AuPt2, slab model of the (0001) surface, roughly 14 Å in thickness, a {111} face of the cubic parent, outermost platinum substituted with nickel
functional: HLE17
net magnetic moment μ: 0.23 μB/atom

TaSrNO2 [#108]
functional: MACE-MPA-0+D3(BJ) (machine-learned potential)
ΔE_f: -2.58 eV atom⁻¹

BiSn3In [#11]
functional: PBEsol+D3(BJ)
remark: doubtful: it includes the strain energy of another functional's geometry
ΔE_f: -0.05 eV atom⁻¹

Zn2Al2InMnS8 [C2/m]
functional: BLYP
density of states within about 0.4 eV of the Fermi energy: 0.178 states/eV per atom
spin polarization near E_F: 29.16 %
largest single-site spin moment (m_max): 3.633 Bohr magnetons

HfSn2S5Se [Cm]
functional: r2SCAN+D3(BJ)
calculated band gap E_g: 0.97 eV

ZnCd5Se6 [#157], (10-10)-oriented surface, 12.8 Å thin film
functional: EV93
EA: 3.65 eV

Zn3Cd4S7 [#44], sulfur-site antimony (site 4 of 7), substitution level 1/14
functional: DFT-r2SCAN
lattice parameter a: 3.991 Å
length of lattice vector b: 3.972 Å
lattice parameter c: 41.20 Å
average of the 4 shortest interatomic distances from the doping site: 2.661 Å
relative variation of the volume per atom: 2.572 %

Al5As4Sb [Cm]
functional: DFT-r2SCAN
calculated largest E_g near the Fermi energy: 1.400 eV
calculated HOMO-LUMO energy gap ΔE_HL: 1.400 eV

Pt2Cu [Cmcm], (001) surface, 9.7 Å film
functional: DFT-HSE06
electron work function: 5.41 eV

Ni2CoV3Si3 [#156], neutral antisite silicon on the nickel sublattice (next to 1 Si and 7 V), supercell of 36 atoms
functional: DFT-HSE06
density of states within about 0.4 eV of the Fermi energy: 0.424 states/eV per atom

Ni4Pd4Rh [#139], (110)-oriented surface, 11.2 Å thin film
functional: DFT-PBEsol
density of states within about 0.2 eV of the Fermi energy: 1.480 states/eV per atom
largest single-site spin moment (m_max): 0.918 Bohr magnetons

Al3Ir [#62], aluminum-site silicon (site 1 of 2), substitution level 1/24
functional: DFT-HSE06
density of states within about 0.4 eV of the Fermi energy: 0.200 states/eV per atom

Au4Ta [#139], (110)-oriented surface, 6.2 Å thin film
functional: DFT-PBEsol
density of states within about 0.2 eV of the Fermi energy: 0.507 states/eV per atom

HfYSb [#129], (001)-oriented surface, 8.1 Å thin film
functional: r2SCAN+rVV10
remark: doubtful
density of states within about 0.2 eV of the Fermi energy: 0.673 states/eV per atom

ZnHgMgTe3 [#8]
functional: DFT-r2SCAN
calculated smallest valence-to-conduction band gap at the same k-point: 1.252 eV

ZnAuHf4N2 [#187]
functional: r2SCAN+SOC
calculated band gap E_g: 0.00 eV

Mo3Ta3C5N [#3]
functional: DFT-r2SCAN
ΔE_f: -0.40 eV atom⁻¹

strontium zinc oxide (SrZnO2) [#152], (10-10)-oriented surface, 6.5 Å thin film
functional: HISS
calculated smallest valence-to-conduction band gap at the same k-point: 4.093 eV
expt.: SrZnO2 (Pnma): band gap 3.95 eV (nanostructure, optical absorption edge)

ZnRuSr2O6 [#87], neutral oxygen monovacancy (6-fold site), supercell size: 40 atoms, reference: pure elements
functional: MACE-MPA-0 (machine-learned potential)
formation energy E_f: 1.91 eV

Zn4MgCdTe6 [#8]
functional: SevenNet-l3i5+D3(BJ) (machine-learned potential)
ΔE_f: -0.44 eV atom⁻¹

Ti3AsSe3 [#176], (10-10)-oriented surface, 8.5 Å thin film
functional: r2SCAN+SOC
remark: doubtful: it includes the strain energy of another functional's geometry
E_surf: 0.99 J/m2

Cu4Ag [#12], (001)-oriented surface, 8.2 Å thin film
functional: r2SCAN+D3(BJ)-ATM
electron work function: 4.34 eV

Mg2Y3Au3Zn [Amm2], (010) surface, 19.5 Å film
functional: r2SCAN+SOC
remark: doubtful: it includes the strain energy of another functional's geometry
E_surf: 1.37 J/m2

TaBiBa2O6 [#12], barium-site lutetium, substitution level 1/6
functional: DFT-HSE06
substitution energy E_sub: 0.29 eV

In2NiPd9 [#123], palladium-site silver (site 3 of 4), substitution level 1/18
functional: DFT (LDA)
density of states within about 0.4 eV of the Fermi energy: 1.067 states/eV per atom

niobium dioxide (NbO2) [#14], (001)-oriented surface, 5.1 Å thin film
functional: DFT (LDA)
ionization potential (IP): 5.25 eV

Al7NiRu6 [#148], aluminum-site zinc (next to 1 Ni and 7 Ru), substitution level 1/14
functional: SOGGA
density of states within about 0.4 eV of the Fermi energy: 0.733 states/eV per atom

Li3SbO4 [P2/c]
functional: DFT-HSE06
calculated largest E_g near the Fermi energy: 4.932 eV
calculated HOMO-LUMO energy gap ΔE_HL: 4.932 eV

D019 Ir3Mo, molybdenum-site copper, substitution level 1/6
functional: DFT-r2SCAN
density of states within about 0.4 eV of the Fermi energy: 0.575 states/eV per atom

MnCr2 [#164], (0001)-oriented surface, 12.2 Å thin film
functional: DFT-r2SCAN
remark: doubtful
electron work function: 4.07 eV

SnHfSe2Te2 [#156], tellurium-site iodine (next to 3 Sn), substitution level 1/8
functional: mBEEF
remark: doubtful: it includes the strain energy of another functional's geometry
substitution energy E_sub: -0.54 eV

SnCuBaSb [#63], (001)-oriented surface, 12.0 Å thin film
functional: DFT-r2SCAN
E_surf: 0.52 J/m2